DFT results

## Ti3CN2 (space group P-3m1), O substituting for N, 1 in 8
DFT-PBE results
cell parameter a: 3.030 Å
unit-cell parameter c: 7.406 Å
⟨d<sub>NN</sub>⟩ (dopant site, 6-fold coordination): 2.213 Å
relative variation of the volume per atom: 0.394 %

## CoRh (space group P-6m2), (11-20) surface, t<sub>film</sub> = 5.3 Å
RPBE results
work function Φ: 4.34 eV

## MgSr<sub>2</sub>B<sub>2</sub>S<sub>6</sub> (space group C2/m), P dopant on a S site (3-fold site), 1 out of 18
r2SCAN+D3(BJ)-ATM results
net spin magnetic moment per cell: 1 μB
maximum local spin moment: 0.185 μB

## B1 indium mononitride, Si dopant on a N site, 1 out of 16
DFT-r2SCAN results
maximum local spin moment: 0.116 μB

## ZnCd<sub>2</sub>STe<sub>2</sub> (space group P3m1), (11-20) surface, t<sub>film</sub> = 6.5 Å
PET-MAD-S 1.6 (machine-learned potential) results
γ<sub>surf</sub>: 0.34 J/m2

## GeSiO<sub>4</sub> (space group C2), Cl dopant on an O site (site 5 of 5), 1 out of 24
r2SCAN+rVV10 results
remark: doubtful: it includes the strain energy of another functional's geometry
substitution energy E<sub>sub</sub>: 5.65 eV

## Ta2Mo2CN3 (space group P3m1), Bi substituting for Mo (site 1 of 2), 25% Bi
DFT-r2SCAN results
average DOS within approximately ±0.4 eV of the Fermi level: 0.352 states/eV per atom

## WTiO4 (space group Imm2), (100) surface, 4.0 Å film
DFT-PBEsol results
γ<sub>surf</sub>: 0.62 J/m2

## WSeS (space group P-6m2), Bi substituting for S (site 2 of 2), 1 in 12
DFT-r2SCAN results
maximum local spin moment: 0.245 μB

## W4SeS7 (space group Cm), neutral S vacancy (site 3 of 7), 24-atom cell, from the pure elements
PBE+D3(BJ) results
energy of formation: 3.53 eV

## InNaTe<sub>2</sub> (space group I4/mcm), (101) surface, t<sub>film</sub> = 8.1 Å
DFT-PBEsol results
VBM depth below vacuum: 4.96 eV

## SnSSe (space group P2/m), 2D slab, 3-layer-thick film
PBE0 results
electron affinity χ: 4.83 eV

## AlLaH<sub>6</sub> (space group R-3m), (11-20) surface, t<sub>film</sub> = 16.1 Å
DFT-PBEsol results
electron affinity χ: 3.25 eV

## magnesium metagermanate (space group C2/m)
DFT-PBEsol results
calculated E<sub>g</sub> (direct): 2.318 eV
measured: MgGeO3 (Pbca): optical gap 5.68 eV (polycrystal, 295 K, diffuse reflectance)

## SnSiO<sub>4</sub> (space group I-4), (100) surface, t<sub>film</sub> = 10.5 Å
RPBE results
VBM depth below vacuum: 7.82 eV

## Al<sub>4</sub>AsSb<sub>3</sub> (space group Cm), (010) surface, t<sub>film</sub> = 10.7 Å
TPSS results
remark: doubtful: it includes the strain energy of another functional's geometry
γ<sub>surf</sub>: 0.56 J/m2

## GaAuLi<sub>2</sub> (space group F-43m), Si dopant on a Ga site, 1 out of 8
DFT-r2SCAN results
average DOS within approximately ±0.4 eV of the Fermi level: 0.283 states/eV per atom

## Na2TaNbO6 (space group R3)
DFT-PBE results
cell parameter a: 5.543 Å
unit-cell parameter c: 13.84 Å

## NiCoHfSi<sub>2</sub> (space group I-4m2), (100) surface, t<sub>film</sub> = 7.4 Å
DFT-PBEsol results
work function Φ: 4.52 eV

## NbTaMgO<sub>6</sub> (space group P-42<sub>1</sub>m), (100) surface, t<sub>film</sub> = 7.1 Å
HSE06@PBE results
remark: doubtful: the step to a band edge, which was taken from another method's bands, may not hold here
calculated band-gap energy: 4.83 eV

## zirconium titanate, film with its surfaces parallel to the (001) planes, ~8 Å thick ({001} of the parent tetragonal lattice)
TPSS results
VBM depth below vacuum: 6.18 eV

## barium dichloride, film with its surfaces parallel to the (001) planes, approximately 9 Å thick, with I on the outermost Cl sites
DFT-PBEsol results
calculated E<sub>g</sub> (direct): 4.246 eV

## In2SeS (space group P3m1), sheet, 2 layers
PBE+D3(BJ) results
energy of cleavage: 0.30 J/m2

## GeSi<sub>7</sub> (space group I-42m), neutral Si-site vacancy (site 1 of 3), 32-atom host supercell, Ge-rich regime
PET-OMAD-S (machine-learned potential) results
energy of formation: 3.28 eV

## TiAlGa2O6 (space group R3)
RPBE results
calculated band-gap energy: 0.00 eV

## D023 titanium trialuminide, (100) surface, t<sub>film</sub> = 5.8 Å
DFT-PBE results
work function Φ: 4.42 eV

## metallic silver (space group Fm-3m), (001) surface, t<sub>film</sub> = 4.0 Å
DFT-PBE results
work function Φ: 4.27 eV
measured: work function 4.64 eV (fcc, single crystal, (001) face)

## Ge2Si3C3Sn2 (space group P3m1)
DFT-r2SCAN results
cell parameter a: 3.601 Å
unit-cell parameter c: 14.94 Å

## Ga<sub>2</sub>Te<sub>2</sub>S (space group Cc)
DFT (LDA) results
calculated largest eigenvalue gap in the neighborhood of the Fermi level: 0.576 eV
calculated HOMO-LUMO gap: 0.576 eV

## WSiC<sub>2</sub> (space group P6<sub>3</sub>mc)
DFT (LDA) results
average DOS within approximately ±0.2 eV of the Fermi level: 0.475 states/eV per atom

## AlGa<sub>3</sub>P<sub>3</sub>Sb (space group P3m1), Zn dopant on a Ga site (site 1 of 3), 1 out of 12
DFT-PBEsol results
cell parameter a: 3.923 Å
unit-cell parameter c: 13.21 Å
⟨d<sub>NN</sub>⟩ (dopant site, 4-fold coordination): 2.416 Å
relative variation of the volume per atom: -0.861 %

## Pb<sub>2</sub>SnSi<sub>3</sub>Ge<sub>6</sub> (space group P31m)
DFT-PBEsol results
incompressibility: 58 GPa